DFT results

- Na<sub>2</sub>LiTaS<sub>4</sub> (P-42m), +1% uniaxial deformation along [100]: r²SCAN calculated minimum direct energy gap 3.650 eV
- PdTeSe (Pmn2<sub>1</sub>): MS0 average volume per atom 22.7 Å³/atom
- Ga<sub>2</sub>Te<sub>5</sub> (I4/m), +2.25% uniaxial deformation along [100]: DFT-LDA lowest optical phonon frequency at Γ (imaginary shown as negative) 61.01 1/cm
- Na<sub>3</sub>La<sub>3</sub>S<sub>3</sub>Te<sub>2</sub>Se (Cm): HSE average volume per atom 29.0 Å³/atom
- NbMoN (P4/nmm): WC density of states within about 0.2 eV of the Fermi energy 0.304 states/eV per atom
- CuHgGaTe<sub>3</sub> (Cm): PET-OMAD-S (machine-learned potential) bulk modulus B<sub>0</sub> 48 GPa
- LaFClI (R3m): rVV10 calculated minimum direct energy gap 2.746 eV
- ordered Ga<sub>0.2</sub>In<sub>0.8</sub>N (I-4m2): HSE calculated minimum direct energy gap 0.793 eV, hole effective mass (harmonic mean over directions) 0.196 m_e [experiment: Ga0.2In0.8N (alloy, P63mc): band gap = 0.98 eV (film, 10 K, photoluminescence)]
- InGa<sub>6</sub>P<sub>5</sub>As<sub>2</sub> (R3m): HSE calculated bandgap 1.23 eV
- Ga<sub>2</sub>AlN<sub>3</sub> (I-4m2), (110) biaxial strain, ε = -1.5%: DD-RSH-CAM calculated minimum direct energy gap 4.389 eV [experiment: Ga2AlN3 (alloy, P63mc): band gap = 4.09 eV (film, photoluminescence peak)]
- NaIn<sub>2</sub>GaI<sub>4</sub> (P2/m): GW (G₀W₀@r2SCAN) calculated minimum direct energy gap 2.477 eV
- AuMg<sub>3</sub>Zn<sub>2</sub> (Amm2): DFT-LDA average volume per atom 16.2 Å³/atom
- wurtzite-stannite CdCu<sub>2</sub>SiS<sub>4</sub>, at the lattice parameters of MnCu<sub>2</sub>SiS<sub>4</sub>: HSE calculated minimum direct energy gap 2.464 eV [experiment: unstrained CdCu2SiS4 (Pmn21): band gap = 2.52 eV (powder, UV/Vis/NIR diffuse reflectance)]
- β-PdCu: WC average volume per atom 13.1 Å³/atom [experiment: volume = 13.34 Å³/atom (diffraction)]
- V<sub>4</sub>WCr (P4/mmm): r²SCAN average volume per atom 13.3 Å³/atom
- Zr<sub>2</sub>CuSb<sub>3</sub> (P-4m2): r²SCAN ρ(300 K) 40.0 micro-ohm cm
- SrCaBiI (R3m): HSE12s calculated bandgap 1.59 eV
- CsLuO<sub>2</sub> (P6<sub>3</sub>/mmc): TASK hole effective mass (harmonic mean over directions) 1.349 m_e
- V<sub>3</sub>Zn<sub>6</sub>Al<sub>2</sub>Ga (C2/m): r²SCAN average volume per atom 13.7 Å³/atom
- SnSH2 (Cm): HSE calculated bandgap 2.54 eV
- Sc2HfIn (P4/mmm): r²SCAN average volume per atom 22.8 Å³/atom
- ZrSn<sub>3</sub>S<sub>6</sub>Se<sub>2</sub> (R-3m): GW (G₀W₀@r2SCAN) calculated bandgap 1.40 eV
- MoSiB<sub>4</sub> (P6/mmm): MACE-MPA-0 (machine-learned potential) C<sub>44</sub> 1.77 GPa, Hill-averaged Poisson ratio 0.374, longitudinal sound speed in the polycrystalline material 7.237 km/s, polycrystalline transverse sound velocity 3.248 km/s, elastic-constant Debye temperature T<sub>D</sub> 514.1 K
- RuRh<sub>3</sub> (P-6m2): HISS calculated bandgap 0.00 eV
- YCuTe<sub>2</sub> (P2/m): r²SCAN formation energy from the elements -1.07 eV atom⁻¹
- Ba<sub>2</sub>AlNbO<sub>6</sub> (Fm-3m): SevenNet-l3i5 (machine-learned potential) lowest optical phonon frequency at Γ (imaginary shown as negative) 129.1 1/cm
- MnGa<sub>2</sub>S<sub>4</sub> (P-3m1): rVV10 (remark: not the ground state) magnetization M 0.70 μB per atom
- SmCu₂Ge₂ (I4/mmm): GGA-PBEsol (remark: not the ground state; without LO-TO splitting) maximum zone-center phonon frequency (no LO-TO splitting) 240 1/cm
- ZrMo<sub>2</sub>AlN<sub>4</sub> (P3m1): r²SCAN ρ 6.127 g/cm³, ⟨d<sub>NN</sub>⟩ 1.936 angstrom, cell parameter a 3.150 angstrom, cell parameter along the c axis 11.55 angstrom, mean Zr-site bond distance (CN = 4) 2.088 angstrom
- GaVO4 (I-4): GGA-PBEsol modulus of rigidity (Hill average) 8.00 GPa, VRH Young's modulus 18.44 GPa, C<sub>11</sub> 31.29 GPa, C<sub>12</sub> -15.94 GPa, C<sub>13</sub> 5.89 GPa
- Li<sub>2</sub>AgSn (F-43m): GGA-PBEsol ρ(300 K) 8.6 micro-ohm cm
- Ti<sub>2</sub>Nb<sub>2</sub>VFe (C2/m): HSE average volume per atom 15.8 Å³/atom